Calculations on the Sr-Hg-Ga compound Sr₄Hg₃Ga [Pmm2] with PET-MAD-S 1.6 (machine-learned potential) yield a volume of 33.0 Å³ per atom.
With DFT-r2SCAN, we obtain for the W-Ni compound WNi₇ [P6̄m2] (-3% uniaxial strain along [1-100]) a volume of 10.9 Å³ per atom.
Calculations on the V-Nb-Ir compound V₂NbIr₃ [P4/mmm] with HSEsol yield a calculated band gap of 0.00 eV.
With PBEsol+DMFT, we obtain for the tungsten titanium oxide WTiO₄ [I4₁md] (+2.4% biaxial strain in the (001) plane, other dimensions held) a largest lasting moment of a d shell in the paramagnet of 0.101 μB, a largest instantaneous moment of a d shell of 1.220 μB and a mass enhancement of the quasiparticles of 1.056.
Calculations on the titanium iron nitride TiFeN [P4/nmm] with rMS-RPBEl yield a net moment of 0.80 μB per atom.
Calculations on orthorhombic TiNiSi [Pnma] (-2% uniaxial strain along [100]) with CHGNet 0.3.0 (machine-learned potential) yield a volume of 13.2 Å³ per atom. Measurements on unstrained TiNiSi (Pnma) find a volume of 13.19 Å³/atom (diffraction).
With DFT-HSE06, we obtain for the Mo-Ru-Co compound Mo₂Ru₇Co₃ [Pm] (+6.75% shear strain between [100] and [010]) a net moment of 0.37 μB per atom.
With MACE-MPA-0 (machine-learned potential), we obtain for the nickel palladium tin antimonide Ni₆Pd₂Sn₃Sb [Pmm2] an energy of formation of -0.18 eV per atom.
Calculations on Rb2Na3Br5 [C2/m] with DFT-PBEsol yield a mean electron mass of 0.34 electron masses.
With DFT-r2SCAN, we obtain for the Mg-Fe-Pd-Pt compound MgFePdPt [Pmma] (Pmma order with 100% unlike pairs) a density of states within about 0.4 eV of the Fermi level of 0.502 states/eV per atom, a spin polarisation near the Fermi level of -53.53 %, a largest spin moment on one atom of 3.353 μB and an energy relative to the Pmmm order of -8.670 meV/atom.
Calculations on In₅C₃N [P6₃mc] (-1.5% biaxial strain in the (10-10) plane) with DFT-PBEsol yield an energy relative to the unstrained cell of 4.007 meV/atom and a mean in-plane stress, positive in tension of -2.715 GPa.
With DFT-PBEsol, we obtain for the Co-Pd compound Co₃Pd₂ [R3̄m] (spins ferromagnetic) a net moment of 1.20 μB per atom.
Calculations on MoRu2Zn [Fm-3m] with MACE-MPA-0 (machine-learned potential) yield a shear modulus (Hill average) of 84.88 GPa, a Young's modulus (Hill average) of 229.4 GPa, an elastic constant C11 of 317.7 GPa, an elastic constant C12 of 227.5 GPa, an elastic constant C44 of 129.5 GPa and a Poisson's ratio (Hill average) of 0.351.
With MN12-SX, we obtain for RbTlLi₂Cd₂Te₄ [C222] (remark: doubtful) a hole mass (harmonic mean over directions) of 0.565 m_e.
Calculations on the Y-W compound Y₂W [I4/mmm] with DFT-r2SCAN yield a lowest optical phonon at the zone centre (negative if imaginary) of 97.42 cm⁻¹.
Calculations on ordered MoSn₀.₅Ge₀.₅ [R3m] with PET-OMat-S (machine-learned potential) yield an energy of formation of 0.27 eV per atom.